Q: What does rev-vdW-DF2 give for MnPS3 (manganese phosphorus trisulfide) (space group C2/m, monoclinic) (+1.6% biaxial strain in the (001) plane, other dimensions held)?
A: The calculated Eg^dir is 1.134 eV.
In the lab, unstrained MnPS3 (layered MPS3 structure, C2/m) shows a band gap of 2.94 eV (5 K, optical).

Task: estimate the PBE0@PBE result for MgGeN2 (magnesium germanium nitride) (space group R3m, rhombohedral) (+0.8% biaxial strain in the (0001) plane).
Answer: calculated Eg^dir 2.043 eV
In the lab, MgGeN2 (Pna21) shows a band gap of 4.28 eV (film, optical transmittance).

Task: estimate the PBEsol result for TiO2 (titanium dioxide) (space group P3_121, trigonal).
Answer: calculated Eg^dir 3.506 eV
As measured, TiO2 (anatase, I41/amd) has a smallest direct gap of 3.5 eV.

Task: estimate the HSE06@PBE result for SrBaF4 (space group P4/mmm).
Answer: calculated Eg^dir 8.877 eV

Task: estimate the GW (G0W0 from PBE) result for CO2 (carbon dioxide) (space group P3_221, trigonal) (at 9 GPa).
Answer: calculated Eg^dir 9.572 eV

Q: What does PBEsol+D3(BJ) give for LiZnF3 (space group Cmcm) (at 16 GPa)?
A: The calculated Eg^dir is 5.512 eV.

Q: What does PBEsol give for ScGeSe2I (space group I-4m2, tetragonal) (-2.4% biaxial strain in the (001) plane, other dimensions held)?
A: The calculated Eg^dir is 0.765 eV.

Q: What does PBEsol give for KNaO (space group F-43m, cubic) (at 5 GPa)?
A: The calculated Eg^dir is 2.599 eV.

Task: estimate the HSE06@PBE result for Sb2Te3 (space group Pnma) (-2.4% uniaxial strain along [001]) (remark: doubtful: the step to a band edge, which was taken from another method's bands, may not hold here).
Answer: calculated Eg^dir 0.661 eV

Q: What does HSE06@PBE give for SiGe2N4 (space group I-42d, tetragonal) (-1.5% biaxial strain in the (001) plane, other dimensions held)?
A: The calculated Eg^dir is 4.594 eV.

Q: What does HSE06@PBE give for Mo4SSe7 (space group P3m1, trigonal)?
A: The calculated Eg^dir is 1.589 eV.

Task: estimate the GLLB-SC result for Zn2SeTe (space group P3m1, trigonal).
Answer: calculated Eg^dir 1.064 eV
Experimentally, ZnSe0.5Te0.5 (alloy, F-43m) has a band gap of 2.3 eV.

Q: What does PBEsol give for wurtzite zinc selenide?
A: The calculated Eg^dir is 1.086 eV.
When it is measured, the band gap is 2.8 eV (wurtzite).

Q: What does PBE give for h-scandium nitride (space group P6_3/mmc, hexagonal)?
A: The calculated Eg^dir is 1.161 eV.
Experiment gives ScN (rock-salt, Fm-3m) a smallest direct gap of 2.1 eV.

Q: What does HSE06 give for a two-dimensional structure of Sb2Se3 (antimony triselenide)?
A: The calculated Eg^dir is 1.330 eV.

Task: estimate the PBEsol result for hexagonal lanthanum oxysulfide (+1.5% biaxial strain in the (0001) plane, other dimensions held).
Answer: calculated Eg^dir 3.052 eV

Task: estimate the PBE result for Ba2CdB6O12 (space group R-3, rhombohedral) (+4.5% shear strain between [1-100] and [0001]).
Answer: calculated Eg^dir 4.646 eV

Q: What does HSE06@PBE give for In4TeSeS2 (space group Pm, monoclinic) (-1.5% biaxial strain in the (001) plane)?
A: The calculated Eg^dir is 1.814 eV.

Q: What does GW (G0W0 from PBE) give for beta-zinc pyrovanadate (-2.4% uniaxial strain along [100])?
A: The calculated Eg^dir is 3.791 eV.

Task: estimate the HSE06 result for open-framework silicon (Si24) (-2.25% biaxial strain in the (001) plane).
Answer: calculated Eg^dir 1.075 eV
When unstrained Si (Cmcm) is measured, the smallest direct gap is 1.51 eV (single crystal, optical absorption).

Task: estimate the HSE06@PBE result for BaSrHf2O6 (space group P4/mmm, tetragonal) (+3.6% shear strain between [110] and [001]).
Answer: calculated Eg^dir 5.480 eV

Task: estimate the HSE06@PBE result for InGa4AlN6 (space group Cm, monoclinic) (+2% biaxial strain in the (010) plane, other dimensions held).
Answer: calculated Eg^dir 2.424 eV

Q: What does WC give for InAlN2 (space group R3m, rhombohedral) (at 3 GPa)?
A: The calculated Eg^dir is 0.933 eV.
When Al0.5In0.5N (alloy, wurtzite, P63mc) is measured, the optical gap is 2.56 eV (film, sputtered on sapphire, degenerate n-type 10^20-10^21 cm-3, Burstein-Moss shifted).

Task: estimate the HSE06@PBE result for 4H-ZnS (space group P63mc) (started as P63mc (form 2)).
Answer: calculated Eg^dir 3.354 eV
As measured, it has a band gap of 3.85 eV (4H).

Q: What does B3PW91 give for Al3SbAs2 (space group P3m1, trigonal) (-4.5% biaxial strain in the (0001) plane, other dimensions held)?
A: The calculated Eg^dir is 2.017 eV.

Task: estimate the LDA result for In8Te2Se3S3 (space group Cm, monoclinic).
Answer: calculated Eg^dir 0.251 eV

Q: What does PBE0 give for tetragonal STO?
A: The calculated Eg^dir is 4.072 eV.
Experimentally, SrTiO3 (I4/mcm) has a band gap of 3.26 eV (perovskite, single crystal, 3 K, optical absorption).

Task: estimate the PBE0@PBE result for trigonal cesium antimony chloride (space group P321, trigonal).
Answer: calculated Eg^dir 3.867 eV
Measurements on Cs3Sb2Cl9 (orthorhombic beta phase, Pnma) find an optical gap of 2.98 eV (UV-vis diffuse reflectance).

Task: estimate the r2SCAN+rVV10 result for a two-dimensional structure of WSSe.
Answer: calculated Eg^dir 1.792 eV

Q: What does GW (G0W0 from LDA) give for Sc2InN3 (space group P-3m1, trigonal)?
A: The calculated Eg^dir is 3.259 eV.

Q: What does HSE06@PBE give for a two-dimensional structure of BiCl3 (bismuth chloride) (-2.4% biaxial strain in its plane)?
A: The calculated Eg^dir is 4.489 eV.

Task: estimate the PBE result for CsAgO (space group I4/mmm, tetragonal).
Answer: calculated Eg^dir 1.556 eV